optB88-vdW run on face-centered cubic platinum finished: volume = 16 Å³/atom; vs experiment: volume = 15.08 Å³/atom (diffraction)
PBE run on TiW (space group Cmmm), (100) surface, 6.3 Å film (remark: doubtful: it includes the strain energy of another functional's geometry) finished: surface energy = 2.7 J/m2